Ge1 Pd1 Ru1 (P4/nmm) was studied in LDA, where its volume equals 14.7 Å³ per atom.
Nb1 O8 Ru3 (Cmmm) (-4.5% uniaxial strain along [100]) was studied in MACE-MPA-0 (machine-learned potential), where its volume equals 11.1 Å³ per atom.
Mg1 Ti1 (R-3m) was studied in r²SCAN, where its volume equals 19.0 Å³ per atom.
Within SevenNet-0 (machine-learned potential), HfAgGa2 (P4/mmm) (-1.5% biaxial strain in the (001) plane) is found to have a volume of 17.5 Å³ per atom.
O3 Pb1 Zr1 (P4mm) was studied in r²SCAN, where its volume equals 14.6 Å³ per atom. Measurements on O3 Pb1 Zr1 (Pbam) find a volume of 14.25 Å³/atom (300 K, diffraction).
N5 Ta4 (I4/m) was studied in PET-OMAD-S (machine-learned potential), where its volume equals 11.0 Å³ per atom.
CO2 (C2) (-4.5% biaxial strain in the (001) plane) was studied in PET-MAD-S 1.6+D3(BJ) (machine-learned potential), where its volume equals 8.5 Å³ per atom. Experiment gives unstrained CO2 (Pa-3) a volume of 14.82 Å³/atom (150 K, diffraction).
Within r²SCAN, ZrNb2N3 (P4/mmm) is found to have a volume of 11.2 Å³ per atom.
Al1 In2 N3 (P3m1) (-1% biaxial strain in the (0001) plane) was studied in PBE, where its volume equals 14.0 Å³ per atom.
Within PBE, CoAgGa (P3m1) (spins alternating (10-11) planes) is found to have a volume of 14.8 Å³ per atom.
Within SevenNet-l3i5 (machine-learned potential), ScBiO3 (R32) is found to have a volume of 14.3 Å³ per atom. When ScBiO3 (C2) is measured, the volume is 13.73 Å³/atom (diffraction).
Ni2GeSi (Pmn21) was studied in SevenNet-l3i5 (machine-learned potential), where its volume equals 12.9 Å³ per atom.
Al4 Co1 Ni3 (P4/mmm) (at 1.5 GPa) was studied in SevenNet-0 (machine-learned potential), where its volume equals 11.8 Å³ per atom.
Ga1 In1 Os2 Zn4 (R-3m) was studied in PET-MAD-S 1.6 (machine-learned potential), where its volume equals 14.7 Å³ per atom.
Ba1 Ga5 (P6/mmm) was studied in PBE, where its volume equals 23.2 Å³ per atom.
Within PET-OMAD-S (machine-learned potential), Al2 Ga2 N5 Sc1 (R3m) (at 10 GPa) is found to have a volume of 11.0 Å³ per atom.
Within PBEsol, Al3 As1 N1 P1 (P3m1) (+2% biaxial strain in the (0001) plane) is found to have a volume of 18.1 Å³ per atom.
epsilon-CoSi was studied in PBE, where its volume equals 10.9 Å³ per atom.
Within RPBE, B2 NiAl (Pm-3m) is found to have a volume of 12.4 Å³ per atom. As measured, it has a volume of 11.96 Å³/atom (diffraction).
Within PET-OMat-S+D3(BJ) (machine-learned potential), As1 Ga2 In2 P3 (R3m) (+3% biaxial strain in the (0001) plane) is found to have a volume of 24.6 Å³ per atom.
Within r²SCAN, N2 Nb1 Zr1 (P4/mmm) is found to have a volume of 11.4 Å³ per atom.
In1 N6 Sc5 (C2/m) (-1% biaxial strain in the (100) plane) was studied in PET-OMat-S (machine-learned potential), where its volume equals 11.6 Å³ per atom.
Se (P3_121) was studied in vdW-DF2, where its volume equals 31.0 Å³ per atom. In experiments on it, the volume is 27.26 Å³/atom (diffraction).
Mo2TiN3 (P-6m2) was studied in PBEsol, where its volume equals 9.7 Å³ per atom.
Within rev-vdW-DF2, As2 Cr1 Ni1 Se6 (C2) (at 8 GPa) is found to have a volume of 19.2 Å³ per atom.
Within PBEsol, TaNb3Bi4 (C2) is found to have a volume of 22.4 Å³ per atom.
Within PBE+D3, S (P3121) is found to have a volume of 25.7 Å³ per atom. As measured, S (Fddd) has a volume of 26.15 Å³/atom (293 K, diffraction).
Within PBEsol, SnSi5C2Ge4 (Pm) (-1% biaxial strain in the (001) plane) is found to have a volume of 17.4 Å³ per atom.
Al4 As2 N1 P1 (R3m) was studied in GFN1-xTB (tight binding), where its volume equals 19.3 Å³ per atom.
Within PBEsol, S5 Ta1 V1 (Pm) is found to have a volume of 20.0 Å³ per atom.
Within PET-MAD-S 1.6 (machine-learned potential), Hg1 N2 Sn1 (R3m) (+2.4% uniaxial strain along [11-20]) is found to have a volume of 16.4 Å³ per atom.
Li3 O8 Os3 Pd1 (R-3m) was studied in PBEsol, where its volume equals 10.2 Å³ per atom.